Hf₃Si₂ (P4/mbm, no. 127), biaxially strained by -3% in the (110) plane by PBEsol (remark: without LO-TO splitting) → top optical phonon 474 cm-1
InSb-IV (Cmcm, no. 63) by r²SCAN (remark: without LO-TO splitting) → top optical phonon 159 cm-1; vs lab value: InSb (F-43m): highest zone-centre phonon 179.5 cm⁻¹ (300 K, THz-TDS and far-FTIR reflectivity)
MgAg₂SiS₄ (P-42m, no. 111) by PET-OMAD-S (machine-learned potential) → shear modulus (Hill average) 19.43 GPa, Young's modulus (Hill average) 52.95 GPa, elastic constant C11 82.71 GPa, elastic constant C12 55.97 GPa, elastic constant C13 54.64 GPa, elastic constant C33 81.90 GPa
CsK₂P (Fm-3m, no. 225) by PBEsol+D3(BJ)-ATM → theoretical band gap 1.42 eV